First-principles data

Crystal	Space group	Case	expt.	Theory	Remark	Result
Hf₃ZrN₂	C2/m	nitrogen-site fluorine (next to 4 Hf and 2 Zr), 1 of 12 replaced	-	r²SCAN	-	cell parameter a 11.84 Å; b-axis lattice constant 3.243 Å; c 11.23 Å; mean dopant–neighbour distance over the 6 closest atoms 2.406 Å; ΔV/V (per-atom volumes) 0.312 %
Ba₂LaTi₂O₇	I4/mmm	neutral oxygen-site vacancy (site 2 of 3), 24-atom host supercell	-	r²SCAN	-	N(E) within ~0.4 eV of EF 0.314 states/eV per atom
InGaSeTe	P6₃mc	2D sheet, layer count 3	-	r²SCAN+rVV10	doubtful	electron affinity 4.92 eV
Ba₂CdSb₂	Cmc2₁	-	-	MACE-MPA-0 (machine-learned potential)	without LO-TO splitting	highest phonon wavenumber at q = 0 (without LO–TO splitting) 121 cm⁻¹
CaZn₂Sb₂	Amm2	antimony-site silicon (8-fold site), 1 of 12 replaced	-	HSE06	doubtful: it includes the strain energy of another functional's geometry	substitution energy E_sub 1.33 eV
ScRhCuSi₂	I4̄m2	neutral silicon on the rhodium site, 25-atom host supercell	-	r²SCAN	-	mean outward displacement of first-shell atoms from the defect site 0.066 Å; maximum displacement of a host atom from its unrelaxed position 0.067 Å
BaRhBiO₆(112̄0)	P312	5.4 Å thick layer	-	PBEsol	-	surface energy σ 0.62 J/m2
Na2Ga2GeSe6	Fdd2	neutral Na vacancy, 44-atom cell	-	HSE06	-	mean outward displacement of first-shell atoms from the defect site -0.386 Å; maximum displacement of a host atom from its unrelaxed position 0.923 Å
AuAgSn₄	C2/m	tin-site arsenic, 1 of 16 replaced	-	LDA	-	N(E) within ~0.4 eV of EF 0.427 states/eV per atom
fergusonite YTaO₄	C2/c	tantalum-site barium, 1 of 4 replaced	undoped YTaO4 (C2/c): band gap = 5.0 eV (transmittance)	HSE06	-	theoretical widest band gap in the vicinity of the Fermi level 2.662 eV; theoretical ε(lowest unoccupied) − ε(highest occupied) 0.192 eV; total magnetic moment per cell 3 μB; max. atomic spin moment ms 0.583 μB
NbMo₂	P3̄m1	-	-	PET-MAD-S 1.6 (machine-learned potential)	-	lowest ω_opt(Γ) (< 0 if imaginary) 161.1 cm⁻¹
Pb₄Sn₃S₄Se₃	Cm	selenium-site phosphorus (site 1 of 3), 1 of 9 replaced	-	PBEsol	-	cell parameter a 7.206 Å; b-axis lattice constant 4.195 Å; c 23.89 Å; mean dopant–neighbour distance over the 6 closest atoms 2.840 Å; ΔV/V (per-atom volumes) -0.996 %